First-principles data

PBEsol predicts that Cu2HgSiSe2Te2 [Aem2, #39] (remark: doubtful: the gap is so narrow that the bands may be crossed or inverted) has a calculated band gap of 0.14 eV.
SOGGA gives Y2NiF8(110) [C2/m, #12] (16.5 Å thick layer) (remark: doubtful: it includes the strain energy of another functional's geometry) a surface energy of 1.02 J/m².
HISS gives Mn6Co6WGe5 [P-62m, #189] (distant pair) (remark: doubtful: it includes the strain energy of another functional's geometry) an interaction energy of the pair (negative for attraction) of -0.679 eV.
r2SCAN+D3(BJ) gives a 2D form of GaAlSe3 [C2/m, #12] (number of layers: 2) an electron affinity of 4.32 eV.
HSE06 gives Br substituting for Pb (site 2 of 2) in Pb3O4 [Pbam] (1 in 12) a substitution energy of 3.83 eV.
LDA gives Hf2Ni2Zn3 [C2/m] a density of states within about 0.2 eV of the Fermi level of 0.573 states/eV per atom.
PBEsol gives a (11-20) surface slab of CsPtF6 (slab thickness of about 8 Å, indexed in the ordered cell, F atoms nearest the surface replaced with Br) a mean distance to the nearest neighbour of 2.177 Å, a height between the outermost atoms of 8.313 Å and a distance from a replaced site to the nearest atom of the rest of the film of 2.382 Å.
HSE12 predicts that Ca3Pt3NiPd2Ge6 [F222, #22] has a calculated band gap of 0.00 eV.
r2SCAN predicts that Si at the C position in Ti3PtC2 [P63/mmc, #194] (1 of 16 replaced) has a lattice constant a of 3.072 Å, a lattice constant c of 18.20 Å, a mean distance from the doped site to its 6 nearest neighbours of 2.315 Å and a change in volume per atom of 2.171 %.
PBEsol predicts that ZrTi2VS8 [P-1, #2] has a density of states within about 0.4 eV of the Fermi level of 0.403 states/eV per atom, a spin polarisation near the Fermi level of 40.51 % and a largest spin moment on one atom of 0.761 μB.
MACE-MPA-0 (machine-learned potential) gives SrCaYO3 [C2/m, #12] a transverse speed of sound in a polycrystal of 3.566 km/s and an elastic Debye temperature of 469.3 K.
Measurements on Cu3AsS4 (Pmn21) find a volume of 18.27 Å³/atom (diffraction). r2SCAN predicts that Cu3AsS4 [P-43m] has a volume of 18.2 Å³ per atom.